orthorhombic In2PSb (Pmc2_1, no. 26) by HSE → calculated direct gap Eg,dir 0.476 eV
tetragonal MgZnO2 (P-4m2, no. 115), -2% biaxial strain in the (001) plane by HSE → calculated direct gap Eg,dir 3.425 eV [lab value: MgZnO2 (alloy, P63mc): band gap 4.5 eV (film)]